Simulation summary

We ran PBE on Ge and found that its volume is 24.0 Å^3/atom. When it is measured, the volume is 22.63 Å³/atom (diffraction).
When PbGe2Si2 (R3m) (P = 1 GPa) is calculated with PBE, the electronic DOS in a window of about ±0.2 eV centered on the Fermi energy is 0.089 states/eV per atom.
When NbN (I41md) (biaxially strained by -2.25% in the (001) plane) is calculated with PBE, the lattice constant a is 2.845 Å, the cell length c is 10.44 Å, the density is 8.403 g cm⁻³, the average nearest-neighbor distance is 2.188 Å, the minimum first-shell distance around N is 2.188 Å and the longest N–neighbour distance in the first coordination sphere is 2.254 Å. When unstrained NbN (phase not stated) is measured, the density is 8470 kg/m³.
When Ni2AuCuSn4 (P2/m) is calculated with r²SCAN, the volume is 18.7 Å^3/atom.
When rutile WO2 (biaxially strained by +2.4% in the (001) plane) is calculated with PBEsol, the avg. in-plane stress (+ = tension) is 15.82 GPa.
When LaSO (Cmce) is calculated with PBEsol, the theoretical electronic band gap is 1.33 eV. Experiment gives it a band gap of 2.56 eV (powder, diffuse reflectance).
We ran PET-OMat-S (machine-learned potential) on MgAl2 (Cmcm) and found that its volume is 18.3 Å^3/atom.
When AsSI (Pnma) (biaxially strained by +2% in the (001) plane) is calculated with rev-vdW-DF2, the strain energy is 3.028 meV per atom and the avg. in-plane stress (+ = tension) is 0.907 GPa.
We ran HSE06@PBE on ordered Sn0.5Si2.5N4 (R-3m) and found that its theoretical smallest direct gap is 3.807 eV.
We ran Stillinger-Weber (force field) on Hg2CdSeTe2 (Imm2) and found that its volume is 31.7 Å^3/atom.
We ran PBEsol on ordered Cd0.25Zn0.75Te (P3m1) (biaxially strained by +2.4% in the (0001) plane) and found that its theoretical electronic band gap is 0.86 eV.
We ran rigid-ion Morse (force field) on ordered Mg0.5Zn0.5O (P4/mmm) (under uniaxial strain of -2.4% in the [110] direction) and found that its volume is 9.2 Å^3/atom.